First-principles data

revTPSS run on Cu2O(SO4) (C2/m) finished: a = 9.437 Å, lattice parameter b = 6.339 Å, c-axis lattice parameter = 7.778 Å, lattice parameter β = 123.13 ° [expt.: a = 9.355, b = 6.312, c = 7.628 Å (monoclinic dolerophanite, C2/m setting, x-ray diffraction, on the paper's own axes)]